Simulation summary

## rhombohedral InBAs2 in No. 160
AM05 results
volume: 20.5 Å³ per atom

## 2H-GaP, biaxial ε∥ = +2%, (10-10) plane
LDA results
volume: 20.6 Å³ per atom
measured: unstrained GaP (F-43m): volume = 20.24 Å³/atom (diffraction)

## cubic Pb2FeAsO6 in No. 225, at p = 5 GPa
PW91 results
volume: 11.8 Å³ per atom

## tetragonal FeLiOS in No. 129
PBEsol results
remark: not the ground state
volume: 12.5 Å³ per atom